[DFT (PBE)] In2Al3As5 (space group C2), Ga_Al defect (site 1 of 2), substituted fraction x = 1/9: cell parameter a = 13.17 angstrom, lattice parameter b = 5.908 angstrom, c-axis lattice parameter = 9.316 angstrom, average distance from the dopant site to its 4 nearest neighbors = 2.498 angstrom, change in cell volume per atom = 0.100 %
[DFT (PBEsol)] HfZrN2 (space group I41/amd) (remark: doubtful: it includes the strain energy of another functional's geometry): formation energy from the elements = -2.0 eV atom⁻¹
[DFT (LDA)] Ga5P2As3 (space group Imm2), (100) surface, 7.9 Å film: calculated band gap Eg = 1.0 eV [expt.: bulk GaAs0.6P0.4 (alloy, F-43m): band gap 1.91 eV (300 K)]
[DFT (PBE)] Cs4PBr (11-20) surface (space group R-3m), d_slab = 12.5 Å: surface energy per unit area = 0.1 J m-2
[DFT (PBEsol)] Si5CGe4 (11-20) surface (space group R3m), d_slab = 7.5 Å: surface energy per unit area = 0.9 J m-2
[DFT (PBE)] PtPd2NiSi3Ge (space group Pm) (remark: doubtful: it includes the strain energy of another functional's geometry): formation energy from the elements = -0.5 eV atom⁻¹
[DFT (LDA)] Ni4AuCuSn2 (space group R-3m), neutral Ni vacancy (next to 1 Au, 3 Cu, 6 Ni and 4 Sn), 32-atom cell, from the pure elements (remark: doubtful: it includes the strain energy of another functional's geometry): energy of formation = 0.2 eV
[PET-OMat-S (machine-learned potential)] CdZnTe2 (space group I-42d): formation energy from the elements = -0.5 eV atom⁻¹
[DFT (r2SCAN)] Ba3SrZr2Sn2O12 (space group I4mm): volume = 14 A^3/atom
[DFT (LDA)] BN, V_N^0 defect in a sheet, 32-atom supercell: net spin magnetization integrated over the cell = 1 μB, maximum site-projected spin moment = 0.272 μB
[DFT (PBEsol)] Cd2GeSiO6 (space group R3), Cd_Ge^0 defect, 40-atom supercell: net spin magnetization integrated over the cell = 2 μB, maximum site-projected spin moment = 0.214 μB
[DFT (LDA)] Cs2O (11-20) surface (space group R-3m), d_slab = 4.3 Å: calculated band gap Eg = 1.3 eV [expt.: Cs2O (R-3m): band gap 2.1 eV (n-type, approximate)]